Computed values

- BiNbO4 (P-1), +1% biaxial strain in the (010) plane: DFT-HSE06 calculated energy gap 3.93 eV [experiment: BiNbO4 (P-1): optical gap 3.36 eV (at an unstated temperature, by diffuse reflectance, on a polycrystal)]
- ordered GaTe₀.₅S₀.₅ (P-3m1, #164), ε_[1-100] = +0.8%, uniaxial: HSE06+D3 calculated energy gap 0.68 eV
- Ag₃BiTe₄ (C2/m, #12): PET-OMat-S (machine-learned potential) heat of formation -0.09 eV atom⁻¹
- ZrTi5S8 (Cmmm): DFT-PBEsol DOS within ~0.4 eV of E_F 0.673 states/eV per atom
- gamma′-trinickel aluminide, ε_[111] = +0.8%, uniaxial: DFT-HSE06 net magnetization 0.30 μB per atom [experiment: unstrained Ni3Al (L12, Pm-3m): saturation moment per atom 0.0575 μB]
- Nb₃CrC₃ (R3m, #160), (0001) in-plane biaxial strain of +1.5%, no out-of-plane cell relaxation: PET-MAD-S 1.6 (machine-learned potential) E_strain 9.396 meV per atom, mean in-plane stress (negative in compression) 8.367 GPa
- carbon diselenide (P4₂/mnm, #136), pressurized to 2 GPa: DFT (LDA) (remark: doubtful) electron effective mass 0.83 m_0
- SnPt₂S₄Se₂ (P3m1, #156): r²SCAN+D3(BJ) volume per atom 20.9 Å^3/atom
- TaTi₂O₆ (P-31c, #163): DFT-r2SCAN volume per atom 10.8 Å^3/atom
- CoRuAl (P3m1, #156): PET-OMat-S (machine-learned potential) C44 83.47 GPa, Poisson's ratio (Hill) 0.284, longitudinal acoustic velocity (polycrystalline average) 6.010 km s⁻¹, transverse acoustic velocity v_T in polycrystalline form 3.299 km s⁻¹, Θ_D (elastic) 461.7 K
- Mn6FeGaC2 (Fm-3m): DFT-PBEsol (remark: doubtful) ρ_calc 7.334 g/cc, average nearest-neighbor distance ⟨d_NN⟩ 2.050 Å, lattice constant a 7.571 Å
- V₂PdSi₂ (P4/mbm, #127): DFT-r2SCAN heat of formation -0.46 eV atom⁻¹